[LDA] Cd2La [#191]: cell volume per atom = 24 Å³/atom
[PET-MAD-S 1.6 (machine-learned potential)] HfZr4CN4 [R3m], -1.5% biaxial strain in the (0001) plane: cell volume per atom = 12 Å³/atom
[PW91] PbSnGe2 [#115], -0.5% biaxial strain in the (110) plane: cell volume per atom = 32 Å³/atom
[PBEsol] Pb3Ge5 [#21]: cell volume per atom = 23 Å³/atom
[EAM (force field)] FeNi [#166]: cell volume per atom = 11 Å³/atom; vs experiment: FeNi (P4/mmm): volume = 11.49 Å³/atom (diffraction)
[PET-OMat-S+D3(BJ) (machine-learned potential)] yttria [#60]: cell volume per atom = 14 Å³/atom; vs experiment: Y2O3 (Ia-3): volume = 14.91 Å³/atom (diffraction)
[GFN1-xTB (tight binding)] GeSi2 [#15], -2.4% biaxial strain in the (001) plane: cell volume per atom = 22 Å³/atom
[PBE] InNi3Co2Er [#62]: cell volume per atom = 14 Å³/atom